{"formula": "AgCrS2", "sg": "R3m", "experiment": "ordered moment 2.66 μB (for Cr, at 1.5 K, by neutron diffraction, on a powder)", "xc": "PBEsol+U", "maximum atom-resolved spin moment [μ_B]": 2.975}
{"formula": "Zn2NiO3", "sg": "P-3m1", "xc": "PET-OMat-S (machine-learned potential)", "Hill shear modulus [GPa]": 66.42, "Young's modulus (Voigt–Reuss–Hill average) [GPa]": 176.7, "C11 [GPa]": 274.6, "C12 [GPa]": 131.4, "C13 [GPa]": 116.9, "C33 [GPa]": 278.2}